First-principles data

crystal  space group  observed  theory  remark  result
RuSi2O7  P21/m  -  r2SCAN+rVV10  the magnetic order is undecided  maximum local magnetic moment 1.00 μ_B; volume magnetization μ$_{0M}$ 0.00 T; magnitude of the spin polarisation P at the Fermi energy 0.00 %
Nb$_2$OTe$_2$  P2$_1$/m  -  r2SCAN+rVV10  the magnetic order is undecided  maximum local magnetic moment 0.09 μ_B; volume magnetization μ$_{0M}$ 0.01 T; magnitude of the spin polarisation P at the Fermi energy 27 %; energy gain of the FM state over the most stable alternative spin configuration 4 meV per magnetic atom
NiPdAu  Cmcm  -  r2SCAN  -  maximum local magnetic moment 1.02 μ_B; magnitude of the spin polarisation P at the Fermi energy 58 %
Mn2FeF6  P42/mnm  -  r2SCAN  -  maximum local magnetic moment 4.19 μ_B; volume magnetization μ$_{0M}$ 0.00 T; energy gain of the FM state over the most stable alternative spin configuration -37 meV per magnetic atom
SrFe$_6$Sb  P4/nmm  -  r2SCAN  the magnetic order is undecided  maximum local magnetic moment 2.89 μ_B; volume magnetization μ$_{0M}$ 0.00 T; magnitude of the spin polarisation P at the Fermi energy 0.00 %; energy gain of the FM state over the most stable alternative spin configuration 0.0 meV per magnetic atom
NaV(PO$_4$)F  Pna2$_1$  -  r2SCAN+U  the magnetic order is undecided  maximum local magnetic moment 1.56 μ_B; volume magnetization μ$_{0M}$ 0.22 T; energy gain of the FM state over the most stable alternative spin configuration 0.0 meV per magnetic atom
V$_2$AlAs$_3$  P3  -  r2SCAN+rVV10  -  maximum local magnetic moment 1.78 μ_B; volume magnetization μ$_{0M}$ 0.06 T; magnitude of the spin polarisation P at the Fermi energy 14 %; energy gain of the FM state over the most stable alternative spin configuration -73 meV per magnetic atom
W2MoN5  P3  -  r2SCAN  -  maximum local magnetic moment 1.15 μ_B; volume magnetization μ$_{0M}$ 0.00 T; magnitude of the spin polarisation P at the Fermi energy 0.00 %
Co$_3$Rh$_5$  P$\bar{4}$m2  -  r2SCAN  -  maximum local magnetic moment 2.28 μ_B; volume magnetization μ$_{0M}$ 1.23 T; magnitude of the spin polarisation P at the Fermi energy 56 %; energy gain of the FM state over the most stable alternative spin configuration 142 meV per magnetic atom
Co2GaTaS6  I41/amd, #141  -  r2SCAN+rVV10  -  maximum local magnetic moment 0.72 μ_B; volume magnetization μ$_{0M}$ 0.09 T; magnitude of the spin polarisation P at the Fermi energy 80 %; energy gain of the FM state over the most stable alternative spin configuration 10 meV per magnetic atom
Cu$_2$Zn$_3$NiV$_4$O$_{16}$  C2/m  -  r2SCAN+U  -  maximum local magnetic moment 1.69 μ_B; volume magnetization μ$_{0M}$ 0.00 T; energy gain of the FM state over the most stable alternative spin configuration -6 meV per magnetic atom
WMn2AlC  P4/mmm  -  r2SCAN  -  maximum local magnetic moment 2.86 μ_B; volume magnetization μ$_{0M}$ 0.00 T; magnitude of the spin polarisation P at the Fermi energy 0.00 %; energy gain of the FM state over the most stable alternative spin configuration -75.3 meV per magnetic atom
K$_2$RuNb$_3$O$_{11}$  P1  -  r2SCAN  -  maximum local magnetic moment 1.39 μ_B; volume magnetization μ$_{0M}$ 0.00 T; energy gain of the FM state over the most stable alternative spin configuration -5 meV per magnetic atom
Ti$_3$Cr$_3$GaGe$_2$  P$\bar{6}$  -  r2SCAN  -  maximum local magnetic moment 2.43 μ_B; volume magnetization μ$_{0M}$ 0.42 T; magnitude of the spin polarisation P at the Fermi energy 6 %; energy gain of the FM state over the most stable alternative spin configuration 119 meV per magnetic atom
BaCu$_4$N$_2$  P1  -  r2SCAN  -  maximum local magnetic moment 0.20 μ_B; volume magnetization μ$_{0M}$ 0.02 T; magnitude of the spin polarisation P at the Fermi energy 11 %; energy gain of the FM state over the most stable alternative spin configuration -23 meV per magnetic atom
NaLaCu$_2$O$_4$  I4/mmm  -  r2SCAN+U  -  maximum local magnetic moment 0.55 μ_B; volume magnetization μ$_{0M}$ 0.00 T
Cu2O(SO4)  Fddd  Cu2O(SO4) (monoclinic dolerophanite, C2/m): ordered moment 0.86 μB (for Cu, 1.5 K, neutron powder diffraction); CuS0.5O2.5 (alloy, C2/m): saturation moment per atom 0.0575 μB (along b, 1.5 K, neutron diffraction)  HSE06  -  maximum local magnetic moment 0.75 μ_B; volume magnetization μ$_{0M}$ 0.00 T; energy gain of the FM state over the most stable alternative spin configuration -6 meV per magnetic atom
BaLa$_5$Ga$_3$  Pnma  -  r2SCAN  -  maximum local magnetic moment 0.25 μ_B; volume magnetization μ$_{0M}$ 0.08 T; magnitude of the spin polarisation P at the Fermi energy 79 %; energy gain of the FM state over the most stable alternative spin configuration 9 meV per magnetic atom
Fe$_2$AlVO$_6$  R3  -  r2SCAN+U  -  maximum local magnetic moment 3.93 μ_B; volume magnetization μ$_{0M}$ 0.24 T; energy gain of the FM state over the most stable alternative spin configuration -162 meV per magnetic atom
FeSc$_2$RuTe$_6$  Pm  -  r2SCAN+rVV10  -  maximum local magnetic moment 3.35 μ_B; volume magnetization μ$_{0M}$ 0.00 T; magnitude of the spin polarisation P at the Fermi energy 13 %; energy gain of the FM state over the most stable alternative spin configuration -30 meV per magnetic atom
Ta$_2$VBi  P4/nmm  -  r2SCAN+rVV10  -  maximum local magnetic moment 0.91 μ_B; volume magnetization μ$_{0M}$ 0.00 T; magnitude of the spin polarisation P at the Fermi energy 0.00 %; energy gain of the FM state over the most stable alternative spin configuration -19 meV per magnetic atom
Cr$_3$Ni$_3$Pd  Imm2  -  r2SCAN  -  maximum local magnetic moment 2.93 μ_B; volume magnetization μ$_{0M}$ 0.00 T; magnitude of the spin polarisation P at the Fermi energy 0.00 %
Mn$_2$NiCu  I4/mmm  -  r2SCAN  -  maximum local magnetic moment 3.63 μ_B; volume magnetization μ$_{0M}$ 0.00 T; magnitude of the spin polarisation P at the Fermi energy 0.00 %; energy gain of the FM state over the most stable alternative spin configuration -14 meV per magnetic atom
TcClF$_3$  Cmm2  -  r2SCAN+rVV10  -  maximum local magnetic moment 1.61 μ_B; volume magnetization μ$_{0M}$ 0.00 T; energy gain of the FM state over the most stable alternative spin configuration -53 meV per magnetic atom